Pb<sub>2</sub>PtSn<sub>3</sub>O<sub>12</sub> (Cmmm) was studied in r²SCAN+rVV10, where its V/N equals 12 Å³/atom.

Within r²SCAN, LuHfC<sub>2</sub> (R-3m) is found to have a V/N of 13 Å³/atom.

Within r²SCAN, RhPt6Ge (I-42m) is found to have a V/N of 15 Å³/atom.

Ba<sub>2</sub>BiRhO<sub>5</sub> (Cmcm) was studied in HSEsol, where its V/N equals 15 Å³/atom.

Within r²SCAN, Sc4AsSe4 (I4/m) is found to have a V/N of 22 Å³/atom.

KSr<sub>2</sub>YTe<sub>4</sub> (Cmmm) was studied in r²SCANh, where its V/N equals 37 Å³/atom.

Within r²SCAN, Mg<sub>3</sub>Ga<sub>8</sub>Al<sub>2</sub>Sn<sub>3</sub>P<sub>16</sub> (P-42c) is found to have a V/N of 22 Å³/atom.

NaInGe2O6 (C2/c) was studied in HSE06, where its V/N equals 13 Å³/atom. In experiments on it, the volume is 12.54 Å³/atom (293 K, diffraction).

Within r²SCAN, Mn<sub>2</sub>Co<sub>2</sub>NiRhSn<sub>2</sub> (R3m) is found to have a V/N of 14 Å³/atom.

Within r²SCAN, Na<sub>7</sub>Bi<sub>3</sub>Nb<sub>4</sub>O<sub>21</sub> (R3) is found to have a V/N of 14 Å³/atom.

Cd<sub>2</sub>ZnBeTe<sub>4</sub> (I-42m) was studied in r²SCAN, where its V/N equals 30 Å³/atom.

Na2Li2Sr2CaSi2N6 (P1) was studied in r²SCAN, where its V/N equals 14 Å³/atom.